monoclinic Cd1 P4 (P2_1/c) / r²SCAN / electron effective mass for density of states calculations 0.89 mₑ / smallest principal value of the conduction-band effective mass tensor 0.35 mₑ / m*_e along the heaviest axis 0.77 mₑ / vertical energy gap from the conduction band edge to the next band up 0.72 eV / DOS effective mass m_d* for holes 0.30 mₑ / hole effective mass in the lightest direction 0.15 mₑ
monoclinic La2 O7 Ti2 (P2_1) / at 0 K, r2SCAN / maximum clamped Pockels coefficient r^S 21.23 pm/V / maximum clamped electro-optic figure of merit n³r 258.4 pm/V / highest ratio of constant-strain n³r to relative permittivity along the field 4.88 pm/V
UO3 (Pm-3m) / DD-r2SCANH with spin-orbit coupling / theoretical E_gap 2.58 eV [experiment: band gap = 2.17 eV (experimental value quoted from Idriss)]
tetragonal Al1 La1 Si1 (I4_1md) / r²SCAN / net magnetization 0.00 μB/atom
cubic Be1 O4 Rb2 Si1 (F-43m) / r²SCAN / net magnetization 0.00 μB/atom
orthorhombic Ge1 Os1 S1 (Pmn2_1) / r²SCAN / ΔH_f -0.30 eV atom⁻¹
Pd2CuIn (I4/mmm) / r²SCAN / theoretical density 10.67 g/cc / energy above the lowest-energy combination of other phases -18 meV atom⁻¹ / cohesive energy (E_coh) 4.07 eV atom⁻¹ / DOS at E_F 0.24 per eV per atom
trigonal Al1 La1 Si2 (P-3m1) / PBEsol / ΔH_f -0.55 eV atom⁻¹
tetragonal Ag1 Cd2 Ga1 Te4 (I-42m) / r2SCAN+rVV10 / ΔH_f -0.40 eV atom⁻¹
monoclinic Be2 I7 Li3 (C2/m) / r²SCAN / pressure coefficient of the mean refractive index 148.00 10⁻³ per GPa / maximum M_2 (longitudinal acoustic mode) 342.36 10⁻¹⁵ s³/kg / largest Brillouin scattering figure of merit n⁷p²/ρv 961.2 10⁻⁹ m² s/kg
orthorhombic As1 Rh1 S1 (Pca2_1) / r2SCAN, of the electrons alone / index of refraction 4.043 / Δn 0.046
cubic Ba2 Ga1 O6 Sb1 (Fm-3m) / r²SCAN / energy above the lowest-energy combination of other phases -7 meV atom⁻¹